PBEsol+U gives the (1 0 0) surface of La1 Na1 O6 Ti2 [I$\bar{4}$2m] (film 5.5 angstroms in thickness) a theoretical direct gap E$_g$,dir of 3.360 eV. HSE06@PBE gives the (0 0 1) surface of F6 Li2 Pt1 [P4$_2$/mnm] (film 4.6 angstroms in thickness) a theoretical direct gap E$_g$,dir of 4.673 eV. r2SCAN meta-GGA gives the (10$\bar{1}$0) surface of wurtzite CdO [P6$_3$mc] (film 15.7 angstroms in thickness) a theoretical direct gap E$_g$,dir of 0.413 eV. In the lab, bulk CdO (Fm-3m) shows a smallest direct gap of 2.3 eV (approximate). DFT (PBE) predicts that chalcopyrite ZnGeP$_2$ has a theoretical direct gap E$_g$,dir of 1.192 eV. As measured, ZnGeP2 (I-42d) has a smallest direct gap of 2.37 eV (chalcopyrite, 300 K, A transition, pseudodirect material). PBE+D3(BJ) predicts that a two-dimensional structure of ordered BiSbSe$_{0.5}$Te$_{2.5}$ [C2/m] (1 layer thick) has a theoretical direct gap E$_g$,dir of 1.021 eV. HSE06 hybrid DFT predicts that the (11-20) surface of MgZn4SSe4 [R3m] (8.0 Å film) has a theoretical direct gap E$_g$,dir of 3.218 eV. HSE06 hybrid DFT predicts that the (11-20) surface of B2NP [R3m] (7.2 Å film) has a theoretical direct gap E$_g$,dir of 1.891 eV. LDA (VWN) gives PbBr2 [R-3m] a theoretical direct gap E$_g$,dir of 2.274 eV. Experiment gives PbBr2 (Pnma) an optical gap of 3.93 eV (8 K, two-photon excitation spectroscopy). HSE06@PBE predicts that the (001) surface of rock-salt PbTe [Fm-3m] (6.4 Å film) has a theoretical direct gap E$_g$,dir of 1.514 eV. Measurements on bulk PbTe (rocksalt, Fm-3m) find a smallest direct gap of 0.32 eV (300 K, direct). r2SCAN+rVV10 gives a two-dimensional structure of I1 P1 Zr1 [P3m1] (1 layer thick) a theoretical direct gap E$_g$,dir of 2.235 eV. PW91 predicts that ordered Ge$_{0.75}$Si$_{0.25}$ [P3m1] (remark: doubtful: the gap is so narrow that the bands may be crossed or inverted) has a theoretical direct gap E$_g$,dir of 0.026 eV. HSE06 hybrid DFT predicts that the (11$\bar{2}$0) surface of ordered AlAs$_{0.5}$Sb$_{0.5}$ [R3m] (film 6.3 angstroms in thickness) has a theoretical direct gap E$_g$,dir of 0.718 eV.